{"compound": "Zn4SSe2Te", "space_group": "Amm2", "method": "DFT-PBEsol", "calculated maximum gap around the Fermi energy [eV]": 0.571, "calculated ε(lowest unoccupied) − ε(highest occupied) [eV]": 0.571}
{"compound": "Lu2GeSiO7", "space_group": "Cm", "system": "neutral O vacancy (site 2 of 5), 33-atom cell", "method": "DFT-HSE06", "calculated maximum gap around the Fermi energy [eV]": 3.964, "calculated ε(lowest unoccupied) − ε(highest occupied) [eV]": 3.964}
{"compound": "Pb4Zr3TiO12 (PZT 75/25)", "space_group": "Cm", "method": "Hartree-Fock", "calculated maximum gap around the Fermi energy [eV]": 10.67, "calculated ε(lowest unoccupied) − ε(highest occupied) [eV]": 10.67}
{"compound": "CdZn3Se2Te2", "space_group": "R3m", "system": "neutral selenium vacancy (VSe) (next to 4 Zn), 32-atom simulation cell", "method": "DFT-PBEsol", "calculated maximum gap around the Fermi energy [eV]": 0.704, "calculated ε(lowest unoccupied) − ε(highest occupied) [eV]": 0.704}
{"compound": "HfZr2TiO8", "space_group": "C2/m", "system": "neutral O vacancy (next to 1 Hf, 1 Ti and 1 Zr), 36-atom cell", "method": "DFT-PBEsol", "calculated maximum gap around the Fermi energy [eV]": 2.561, "calculated ε(lowest unoccupied) − ε(highest occupied) [eV]": 0.126}
{"compound": "Ga4Al4Se7S", "space_group": "P3m1", "system": "neutral selenium vacancy (VSe) (site 7 of 7), 48-atom simulation cell", "method": "r2SCAN0", "calculated maximum gap around the Fermi energy [eV]": 2.041, "calculated ε(lowest unoccupied) − ε(highest occupied) [eV]": 2.041}
{"compound": "FrTl3I4", "space_group": "Cmmm", "system": "neutral thallium-on-iodine antisite (TlI) (next to 1 Fr and 5 Tl), 32-atom simulation cell", "method": "BEEF-vdW", "calculated maximum gap around the Fermi energy [eV]": 1.546, "calculated ε(lowest unoccupied) − ε(highest occupied) [eV]": 0.144}
{"compound": "γ-lead tetragermanate", "system": "neutral oxygen vacancy (VO) (site 5 of 5), 28-atom simulation cell", "method": "GW (G0W0@PBEsol)", "calculated maximum gap around the Fermi energy [eV]": 4.093, "calculated ε(lowest unoccupied) − ε(highest occupied) [eV]": 4.093}
{"compound": "In5NP4", "space_group": "Cm", "system": "neutral native indium interstitial (In(i)), 30-atom simulation cell", "method": "DFT-HSE06", "calculated maximum gap around the Fermi energy [eV]": 0.871, "calculated ε(lowest unoccupied) − ε(highest occupied) [eV]": 0.000}
{"compound": "cinnabar-type mercury telluride", "experiment": "HgTe (F-43m): band gap 0 eV (a semimetal, at an unstated temperature)", "method": "HSE12", "calculated maximum gap around the Fermi energy [eV]": 1.514, "calculated ε(lowest unoccupied) − ε(highest occupied) [eV]": 1.514}
{"compound": "HfZrO4 (HZO)", "space_group": "I4_1md", "method": "DD-RSH-CAM", "calculated maximum gap around the Fermi energy [eV]": 7.117, "calculated ε(lowest unoccupied) − ε(highest occupied) [eV]": 7.117}
{"compound": "Cu3AsS4", "space_group": "Pmn21", "experiment": "band gap 1.24 eV", "method": "GW (G0W0@r2SCAN)", "calculated maximum gap around the Fermi energy [eV]": 0.807, "calculated ε(lowest unoccupied) − ε(highest occupied) [eV]": 0.480}
{"compound": "LaCrF6", "space_group": "Fm-3m", "method": "DFT-HSE06", "calculated maximum gap around the Fermi energy [eV]": 5.785, "calculated ε(lowest unoccupied) − ε(highest occupied) [eV]": 5.785, "maximum spin magnetic moment on a single atom [μB]": 2.582}
{"compound": "InAlP2", "space_group": "Cm", "system": "neutral fluorine interstitial defect (F(i)), 36-atom simulation cell", "experiment": "Al0.5In0.5P (alloy, F-43m): smallest direct gap 2.61 eV (film, 6e+17 carriers per cm³, p-type cladding layer in laser structure, photoreflectance)", "method": "DFT-r2SCAN", "calculated maximum gap around the Fermi energy [eV]": 1.936, "calculated ε(lowest unoccupied) − ε(highest occupied) [eV]": 0.000}
{"compound": "montroydite (mercuric oxide)", "space_group": "Pnma", "system": "tin-on-mercury substitution (SnHg), 1 of 16 replaced", "experiment": "undoped HgO (Pnma): band gap 1.9 eV (powder)", "method": "rVV10", "calculated maximum gap around the Fermi energy [eV]": 0.762, "calculated ε(lowest unoccupied) − ε(highest occupied) [eV]": 0.762}
{"compound": "powellite (calcium molybdate)", "system": "germanium-on-oxygen substitution (GeO), 1 of 16 replaced", "experiment": "undoped CaMoO4 (I41/a): band gap 4.76 eV (single crystal, optical absorption edge)", "method": "DFT-HSE06", "calculated maximum gap around the Fermi energy [eV]": 2.099, "calculated ε(lowest unoccupied) − ε(highest occupied) [eV]": 1.432}
{"compound": "double perovskite Sr2YSbO6", "system": "sulfur-on-oxygen substitution (SO) (site 3 of 3), 1 of 24 replaced", "method": "DFT-r2SCAN", "calculated maximum gap around the Fermi energy [eV]": 4.190, "calculated ε(lowest unoccupied) − ε(highest occupied) [eV]": 4.190}
{"compound": "GaAl7P7As", "space_group": "Cm", "system": "tin-on-aluminum substitution (SnAl) (site 1 of 7), 1 of 14 replaced", "method": "DFT-HSE06", "calculated maximum gap around the Fermi energy [eV]": 2.030, "calculated ε(lowest unoccupied) − ε(highest occupied) [eV]": 0.000}
{"compound": "Ba2GeAs2", "space_group": "P2_1/c", "system": "antimony-on-germanium substitution (SbGe), 1 of 8 replaced", "method": "DFT-PBEsol", "remark": "doubtful", "calculated maximum gap around the Fermi energy [eV]": 0.271}
{"compound": "zinc-blende lithium chloride", "experiment": "LiCl (phase not stated): band gap 9.4 eV (minimum gap)", "method": "N12-SX", "calculated maximum gap around the Fermi energy [eV]": 7.492, "calculated ε(lowest unoccupied) − ε(highest occupied) [eV]": 7.492}
{"compound": "Zr3PbO8", "space_group": "I-42m", "method": "DFT-PBEsol", "calculated maximum gap around the Fermi energy [eV]": 2.167, "calculated ε(lowest unoccupied) − ε(highest occupied) [eV]": 2.167}
{"compound": "Cd5ZnSe6", "space_group": "P3m1", "system": "neutral selenium vacancy (VSe) (site 5 of 6), 36-atom simulation cell", "method": "DFT-HSE06", "calculated maximum gap around the Fermi energy [eV]": 1.740, "calculated ε(lowest unoccupied) − ε(highest occupied) [eV]": 1.740}
{"compound": "Cs6AlSb3", "space_group": "P21/m", "system": "Sn substituting for Sb (8-fold site), 1 in 12", "method": "DFT-HSE06", "calculated maximum gap around the Fermi energy [eV]": 0.956, "calculated ε(lowest unoccupied) − ε(highest occupied) [eV]": 0.956, "total magnetic moment per cell [μB]": 1, "maximum spin magnetic moment on a single atom [μB]": 0.227}
{"compound": "Y2InAlN4", "space_group": "Pm", "method": "DD-r2SCANH", "calculated maximum gap around the Fermi energy [eV]": 2.339, "calculated ε(lowest unoccupied) − ε(highest occupied) [eV]": 2.339}
{"compound": "W3MoS6Se2", "space_group": "Imm2", "system": "tellurium-on-selenium substitution (TeSe), 1 of 4 replaced", "method": "HSE06+D3(BJ)", "calculated maximum gap around the Fermi energy [eV]": 1.121, "calculated ε(lowest unoccupied) − ε(highest occupied) [eV]": 1.121}
{"compound": "RbLiCl2", "space_group": "Cmcm", "system": "sulfur-on-chlorine substitution (SCl) (4-fold site), 1 of 24 replaced", "method": "N12-SX", "calculated maximum gap around the Fermi energy [eV]": 3.505, "calculated ε(lowest unoccupied) − ε(highest occupied) [eV]": 1.747, "total magnetic moment per cell [μB]": 1, "maximum spin magnetic moment on a single atom [μB]": 0.529}
{"compound": "cubic SrTiO3", "space_group": "Pm-3m", "system": "As substituting for Ti, 1 in 8", "experiment": "undoped SrTiO3 (Pm-3m): band gap 3.2 eV (298 K)", "method": "RS-DDH", "remark": "doubtful: the moment doesn't fit the electron count, so bands are partly filled on this k-mesh", "calculated maximum gap around the Fermi energy [eV]": 3.073, "calculated ε(lowest unoccupied) − ε(highest occupied) [eV]": 0.000, "total magnetic moment per cell [μB]": 0.750, "maximum spin magnetic moment on a single atom [μB]": 0.140}
{"compound": "LiNbO3-type zinc metastannate", "space_group": "R3c", "system": "magnesium-on-zinc substitution (MgZn), 1 of 8 replaced", "experiment": "undoped ZnSnO3 (R3c): band gap 3.4 eV", "method": "SG4", "calculated maximum gap around the Fermi energy [eV]": 1.330, "calculated ε(lowest unoccupied) − ε(highest occupied) [eV]": 1.330}
{"compound": "MgSc2HfO6", "space_group": "R3", "system": "neutral native scandium interstitial (Sc(i)), 40-atom simulation cell", "method": "DFT-r2SCAN", "calculated maximum gap around the Fermi energy [eV]": 4.226, "calculated ε(lowest unoccupied) − ε(highest occupied) [eV]": 0.000}
{"compound": "Cu2ZnSnS4", "space_group": "I-42m", "system": "P substituting for Sn, 1 in 4", "method": "DFT-HSE06", "calculated maximum gap around the Fermi energy [eV]": 0.636, "calculated ε(lowest unoccupied) − ε(highest occupied) [eV]": 0.000}
{"compound": "Ge2N2O", "space_group": "Cm", "system": "As substituting for Ge, 1 in 12", "method": "DFT-HSE06", "calculated maximum gap around the Fermi energy [eV]": 1.942, "calculated ε(lowest unoccupied) − ε(highest occupied) [eV]": 1.505, "total magnetic moment per cell [μB]": 1, "maximum spin magnetic moment on a single atom [μB]": 0.229}
{"compound": "BaP2O4H4", "space_group": "P2/c", "system": "neutral O vacancy, 44-atom cell", "method": "DD-RSH-CAM", "calculated maximum gap around the Fermi energy [eV]": 6.727, "calculated ε(lowest unoccupied) − ε(highest occupied) [eV]": 6.727}